{"formula": "CdSiAsP", "sg": "I212121", "xc": "DFT-PBEsol", "remark": "doubtful", "mean electronic relative permittivity": 12.23, "long-wavelength refractive index (mean over directions)": 3.498}
{"formula": "triclinic K6B2Sb3As", "sg": "P1, #1", "xc": "DFT (r2SCAN)", "mean electronic relative permittivity": 4.825, "long-wavelength refractive index (mean over directions)": 2.196}
{"formula": "BaCa2SeO6", "sg": "R-3", "case": "+1% biaxial strain in the (0001) plane", "xc": "r²SCAN+D4", "mean electronic relative permittivity": 3.556, "long-wavelength refractive index (mean over directions)": 1.886, "birefringence (extraordinary less ordinary index)": -0.015}
{"formula": "monoclinic KTl3F4", "sg": "Pm, #6", "xc": "DFT (r2SCAN)", "mean electronic relative permittivity": 3.561, "long-wavelength refractive index (mean over directions)": 1.887}
{"formula": "BeCdSe2", "sg": "I-42d", "xc": "DFT (r2SCAN)", "mean electronic relative permittivity": 6.150, "long-wavelength refractive index (mean over directions)": 2.480, "birefringence (extraordinary less ordinary index)": -0.091}
{"formula": "monoclinic YSc2Al2N5", "sg": "Cm, #8", "xc": "r²SCAN+D3(BJ)", "mean electronic relative permittivity": 7.594, "long-wavelength refractive index (mean over directions)": 2.756}
{"formula": "tetragonal Li2BaTe2", "sg": "I4/mmm, #139", "xc": "DFT-PBEsol", "remark": "doubtful", "mean electronic relative permittivity": 6.959, "long-wavelength refractive index (mean over directions)": 2.638}
{"formula": "monoclinic BaSr2CaSe4", "sg": "P2/m, #10", "xc": "SG4", "mean electronic relative permittivity": 5.551, "long-wavelength refractive index (mean over directions)": 2.356}
{"formula": "rhombohedral BeCdSSe", "sg": "R3m, #160", "xc": "DFT-PBEsol", "remark": "doubtful", "mean electronic relative permittivity": 6.774, "mean lattice thermal conductivity at 300 K [W/(m K)]": 5.080, "lattice thermal conductivity across the c axis at 300 K [W/(m K)]": 4.735, "mean lattice thermal conductivity at 300 K with a single isotope of each element [W/(m K)]": 5.197, "long-wavelength refractive index (mean over directions)": 2.603}
{"formula": "zinc-blende MgSe", "xc": "DFT (LDA)", "mean electronic relative permittivity": 4.761, "long-wavelength refractive index (mean over directions)": 2.182, "birefringence (extraordinary less ordinary index)": 0.000, "expt.": "MgSe (phase not stated): refractive index = 2.44 (at 589 nm); MgSe (rock-salt, Fm-3m): electronic permittivity = 5.95"}
{"formula": "monoclinic BiSb3In4O12", "sg": "Pm, #6", "xc": "DFT-PBEsol", "mean electronic relative permittivity": 6.312, "long-wavelength refractive index (mean over directions)": 2.512}
{"formula": "rhombohedral Ag2TlBiCl6", "sg": "R3, #146", "xc": "SG4", "mean electronic relative permittivity": 4.488, "long-wavelength refractive index (mean over directions)": 2.118}
{"formula": "tetragonal AuGaSnS4", "sg": "I-4, #82", "xc": "DFT-PBEsol", "remark": "doubtful", "mean electronic relative permittivity": 9.215, "long-wavelength refractive index (mean over directions)": 3.036}
{"formula": "Mg4TaNbN6", "sg": "C2", "xc": "DFT-PBEsol", "mean electronic relative permittivity": 8.890, "long-wavelength refractive index (mean over directions)": 2.982}
{"formula": "MgGa2Se4", "sg": "I-42m", "xc": "DFT-PBEsol", "remark": "doubtful", "mean electronic relative permittivity": 7.116, "mean lattice thermal conductivity at 300 K [W/(m K)]": 8.660, "lattice thermal conductivity across the c axis at 300 K [W/(m K)]": 10.77, "lattice thermal conductivity along the c axis at 300 K [W/(m K)]": 4.431, "mean lattice thermal conductivity at 300 K with a single isotope of each element [W/(m K)]": 8.935, "long-wavelength refractive index (mean over directions)": 2.668}
{"formula": "tetragonal Mg5SSe4", "sg": "I4/mmm, #139", "case": "-1.5% biaxial strain in the (001) plane", "xc": "DFT (LDA)", "mean electronic relative permittivity": 6.485, "long-wavelength refractive index (mean over directions)": 2.547, "birefringence (extraordinary less ordinary index)": 0.010}
{"formula": "TeSe3O8", "sg": "C2", "xc": "DFT-PBEsol", "mean electronic relative permittivity": 5.352, "long-wavelength refractive index (mean over directions)": 2.313}
{"formula": "orthorhombic In2S3", "sg": "Imm2, #44", "case": "-1% uniaxial strain along [100]", "xc": "DFT-PBEsol", "remark": "doubtful", "mean electronic relative permittivity": 6.556, "long-wavelength refractive index (mean over directions)": 2.560, "expt.": "In2S3 (γ, P-3m1): refractive index = 2.84 (300 K, Sb-doped); unstrained In2S3 (I41/amd): electronic permittivity = 6.5"}
{"formula": "KNa2Au3C6", "sg": "C2/m", "xc": "EV93", "mean electronic relative permittivity": 4.209, "long-wavelength refractive index (mean over directions)": 2.052}
{"formula": "BaSrCa3O5", "sg": "Cm", "xc": "DFT-PBEsol", "mean electronic relative permittivity": 4.009, "long-wavelength refractive index (mean over directions)": 2.002}
{"formula": "tetragonal K4OCl2", "sg": "I4/mmm, #139", "xc": "DFT-PBEsol", "remark": "doubtful", "mean electronic relative permittivity": 2.571, "long-wavelength refractive index (mean over directions)": 1.603}
{"formula": "rhombohedral TlSe3Cl", "sg": "R3m, #160", "xc": "DFT (LDA)", "remark": "doubtful", "mean electronic relative permittivity": 8.514, "long-wavelength refractive index (mean over directions)": 2.918}
{"formula": "orthorhombic Sn2OFBr", "sg": "Cmme, #67", "xc": "DFT (r2SCAN)", "mean electronic relative permittivity": 5.562, "long-wavelength refractive index (mean over directions)": 2.358}
{"formula": "monoclinic Ga2AlAsS3", "sg": "Cm, #8", "xc": "DFT-PBEsol", "remark": "doubtful", "mean electronic relative permittivity": 7.039, "long-wavelength refractive index (mean over directions)": 2.653}
{"formula": "monoclinic BaSr3Bi2In2S10", "sg": "Cm, #8", "xc": "DFT (r2SCAN)", "mean electronic relative permittivity": 6.302, "long-wavelength refractive index (mean over directions)": 2.510}
{"formula": "cubic CsAg3Br4", "sg": "Pm-3m, #221", "xc": "DFT-PBEsol", "remark": "doubtful", "mean electronic relative permittivity": 5.275, "long-wavelength refractive index (mean over directions)": 2.297}
{"formula": "tetragonal HfSi3C4", "sg": "P-4m2, #115", "case": "on the lattice of TiSi3C4", "xc": "DFT (r2SCAN)", "remark": "doubtful", "mean electronic relative permittivity": 8.559, "long-wavelength refractive index (mean over directions)": 2.925}
{"formula": "orthorhombic Mg4Te3Se", "sg": "Pmm2, #25", "xc": "DFT-PBEsol", "mean electronic relative permittivity": 5.447, "long-wavelength refractive index (mean over directions)": 2.334}
{"formula": "Rb2KTcO4", "sg": "I-4", "case": "at 5 GPa", "xc": "DFT-PBEsol", "remark": "doubtful", "mean electronic relative permittivity": 3.643, "long-wavelength refractive index (mean over directions)": 1.909}
{"formula": "triclinic GaB4As2P2Sb", "sg": "P1, #1", "xc": "DFT (r2SCAN)", "mean electronic relative permittivity": 10.43, "long-wavelength refractive index (mean over directions)": 3.230}
{"formula": "cubic KTaO3", "case": "+1.2% shear strain between [001] and [110]", "xc": "HLE16", "mean electronic relative permittivity": 5.524, "long-wavelength refractive index (mean over directions)": 2.350, "expt.": "unstrained KTaO3 (Pm-3m): electronic permittivity = 4.3 (single crystal, infrared reflectivity), refractive index = 2.152 (single crystal, refractive index at 1539 nm)"}
{"formula": "Na2TlInF6", "sg": "R3", "xc": "r²SCAN+D4", "mean electronic relative permittivity": 2.358, "long-wavelength refractive index (mean over directions)": 1.536, "birefringence (extraordinary less ordinary index)": -0.009}